First-principles data

Crystal  Symmetry  Case  Functional  Remark  Result  expt.
Li4HgCd3S6  P42cm  -  r²SCAN+rVV10  -  theoretical density 4.28 g cm⁻³; decomposition energy ΔEd (compound minus competing phases) 43 meV/atom; cohesive energy 3.10 eV per atom  -
Ni4Cu2Be3Si3 (nickel copper beryllium silicide)  P2_1  -  r²SCAN  -  ΔHf -0.34 eV per atom  -
Y3O2 (yttrium oxide)  P6_3/mmc  -  r²SCAN  -  bulk modulus B0 74 GPa  -
Lu2Ni2O7 (lutetium nickel oxide)  Fd-3m  (331) surface, NM calculation  r²SCAN  may be polar  surface formation energy 1.67 J m-2  -
praseodymium niobate  C2/c  -  r²SCAN  -  average volume per atom 13.7 Å³ per atom  -
LaBN2  Pnma  -  r²SCAN  -  net magnetic moment μ 0.00 μ_B/atom  -
Na2SbAsO6  Imma  -  r²SCAN  -  ΔHf -1.64 eV per atom  -
Sc7Pd40Sn8Si (scandium palladium tin silicide)  I4/mmm  NM calculation  r²SCAN  -  ΔHf -0.67 eV per atom  -
Pt3Ge (platinum germanide)  I4/mcm  -  r²SCAN  -  theoretical density 17.87 g cm⁻³; decomposition energy ΔEd (compound minus competing phases) 14 meV/atom; cohesive energy 5.52 eV per atom; N(EF) 0.17 per eV per atom  -
Sr3NaSbO6  R-3c  metal: Na  r²SCAN  -  onset voltage of reduction relative to sodium 0.66 V; first-step Na uptake capacity 106 mAh/g; anodic limit vs. Na 3.18 V; Qox (first step, Na extraction) 53 mAh/g  -
CuSi2P3  Imm2  -  r²SCAN  -  modulus of rigidity 64 GPa; tensile modulus 159 GPa  -
Hg30GdLiSe8S24  Cm  -  r²SCAN+rVV10  -  calculated E_gap 0.10 eV  -
ReRuAlSi2  Cmcm  -  r²SCAN  -  theoretical density 9.38 g cm⁻³; decomposition energy ΔEd (compound minus competing phases) -28 meV/atom; cohesive energy 5.97 eV per atom  -
Fe4AlSi3 (iron aluminum silicide)  R3  -  r²SCAN  -  average volume per atom 11.4 Å³ per atom  -
K6Bi2O (potassium bismuth oxide)  C2/c  (111) surface  r²SCAN  -  adsorption energy of intact H2 (r²SCAN) -0.07 eV  -
β-indium iodate  -  NM calculation  r²SCAN  -  average volume per atom 15.3 Å³ per atom  In(IO3)3 (R-3): volume = 14.97 Å³/atom (293 K, diffraction)
Yb2Mo3O12 (ytterbium molybdenum oxide)  P-42_1m  -  r²SCAN  -  calculated E_gap 1.03 eV  -
Y2CoOs3Si4 (yttrium cobalt osmium silicide)  C222  -  r²SCAN  -  modulus of rigidity 94 GPa; tensile modulus 239 GPa  -
Sc3SeS  P4/nmm  (001) surface  r²SCAN+D4  -  surface formation energy 0.31 J m-2  -
MgCu2LiCs3Te4  C2/m  -  r²SCAN+rVV10  -  ΔHf -0.89 eV per atom  -
TbCoSi3 (terbium cobalt silicide)  I4mm  (110) surface, NM calculation  r²SCAN  -  surface formation energy 1.54 J m-2  -
TiSi2O6  C2  -  r²SCAN  -  theoretical density 2.58 g cm⁻³; decomposition energy ΔEd (compound minus competing phases) 53 meV/atom; cohesive energy 6.52 eV per atom  -
ordered AlAs0.25P0.75  P6_3mc  -  HSE06  -  calculated smallest valence-to-conduction band separation at the same k-point 2.45 eV  -
Ni-Pt compound NiPt5  Cmmm  -  r²SCAN  -  net magnetic moment μ 0.36 μ_B/atom  -